First-principles data

* MnGe2O6 (P42/mnm), (201) surface: r²SCAN surface formation energy 1.39 J m⁻²
* Sr3FeVReO9 (P3m1): r²SCAN elastic shear modulus 97 GPa, Young's modulus 245 GPa
* (10-11)-oriented Mg<sub>3</sub>Ga<sub>3</sub>N<sub>5</sub> surface (R3m): r²SCAN surface formation energy 1.55 J m⁻²
* Ag<sub>2</sub>CdGeS<sub>4</sub> (Pmn2<sub>1</sub>), temperature: 900, bands: hse06, carriers: holes, doping: 19: r2SCAN's bands fitted to HSE06's (with spin-orbit coupling) HSE06+SOC band gap of the bands used 1.75 eV
* Ge<sub>2</sub>Si<sub>3</sub>As (R-3m): r2SCAN+D4 mass per unit volume 3.86 g/cm^3, decomposition energy (negative if stable) 39 meV per atom
* Nb<sub>3</sub>B<sub>2</sub> (P4/mbm): isotropic Eliashberg theory in r2SCAN isotropic Eliashberg T<sub>c</sub> 0.0 K
* Sr<sub>2</sub>Pb (P6<sub>3</sub>/mmc): r²SCAN volume 37.2 Å³ per atom [lab value: Sr2Pb (Pnma): volume = 38.47 Å³/atom (diffraction)]
* (130)-oriented RbPrCdSe<sub>3</sub> surface (Cmcm): r2SCAN+rVV10 surface formation energy 0.44 J m⁻²
* La<sub>3</sub>Au<sub>3</sub>BiSb<sub>3</sub> (R3c), temperature: 900, bands: hse06, carriers: holes, doping: 19: AMSET without the carriers' screening of phonons (r2SCAN's bands fitted to HSE06's, with spin-orbit coupling) Seebeck coefficient calculated with AMSET at 900 K and a hole concentration of 10¹⁹ cm⁻³ 282 uV/K, p-type PF_max (AMSET, 900 K) 37.8 μW/(cm K²), maximum p-type power factor along the best axis at 900 K from AMSET 41.0 μW/(cm K²), p-type power factor anisotropy at 900 K (AMSET, best-axis peak over worst-axis value at the same doping) 1.1, figure of merit zT at 900 K and optimal hole doping, using an assumed value of κ<sub>l</sub> 1.95
* (110)-oriented CoRhP surface (F-43m), spin polarization neglected: r²SCAN surface formation energy 1.97 J m⁻²
* NiGeTe (Pbca): Meep, on r2SCAN wire-grid polarisation extinction ratio for 365 nm light 33.7 dB, 365 nm transmittance as a wire-grid polarizer 67 %
* Ca<sub>3</sub>Ta<sub>2</sub>Nb<sub>4</sub>O<sub>12</sub> (Pmm2): r²SCAN formation energy -2.92 eV per atom
* CaSc<sub>3</sub>O<sub>2</sub>N<sub>2</sub> (Cmmm): r²SCAN elastic shear modulus 136 GPa, Young's modulus 327 GPa
* YScAl<sub>6</sub> (P4/mmm), spin-orbit: if heavy: r²SCAN r2SCAN resistivity of a square wire of width 8 nm at 300 K, including any spin-orbit correction 28.2 μΩ·cm
* In<sub>6</sub>SnO<sub>7</sub>(OH)<sub>7</sub> (P1), compare: mixture: RPBE GGA-RPBE energy gap 0.00 eV
* Hf<sub>3</sub>TaNi<sub>2</sub> (Fd-3m): r2SCAN, at 300 K with vibrations vibrationally corrected r²SCAN volume at 300 K 17.43 Å³ per atom